[DFT (PBEsol)] RbF, two-dimensional crystal: mean in-plane Young's modulus of the sheet = 32.28 N/m
[DFT-LDA] Ti2TaAl3 (P4/mmm): volume = 15.6 Å³ per atom
[DFT (PBEsol)] AlBN2 (R3m), at 10 GPa: lowest optical phonon at the zone centre (negative if imaginary) = 298.7 cm⁻¹, mean electronic relative permittivity = 4.833, long-wavelength refractive index (mean over directions) = 2.199, birefringence (extraordinary less ordinary index) = -0.004
[DFT (PBE)] CsO (Immm), +1% strain applied along the [001] axis: volume = 28.7 Å³ per atom [experimental value: unstrained CsO (Immm): volume = 26.11 Å³/atom (diffraction)]
[DFT (PBEsol)] Zr3N2O3 (Cmc2_1): longest distance from O to its first shell of neighbours = 2.340 Å
[DFT (PBE)] Cd2ZnS2Se (P3m1), +3.6% uniaxial strain along [11-20]: lattice constant a = 4.133 Å, lattice constant c = 10.10 Å, density = 4.698 g/cm³, mean distance to the nearest neighbour = 2.484 Å, shortest distance from Zn to its first shell of neighbours = 2.351 Å, longest distance from Zn to its first shell of neighbours = 2.550 Å
[DFT (PBEsol)] LaYO3 (P3m1) (remark: doubtful): hole mass (harmonic mean over directions) = 1.134 m_e
[HSE03] GeSi2N4 (R3m), -3% strain applied along the [0001] axis: calculated band gap = 3.41 eV
[r2SCAN meta-GGA] NbAl (Cmme), using the WAl cell parameters: calculated band gap = 0.00 eV
[DFT (PBEsol)] LaFeAl2O6 (I-42m) (remark: not the ground state): lowest optical phonon at the zone centre (negative if imaginary) = -225.8 cm⁻¹
[r2SCAN meta-GGA] In3GaAlP5 (R3m): lattice constant a = 4.047 Å, lattice constant c = 49.73 Å, density = 4.210 g/cm³, mean distance to the nearest neighbour = 2.436 Å
[WC] Zn3InGaO6 (R3m): hole mass (harmonic mean over directions) = 0.949 m_e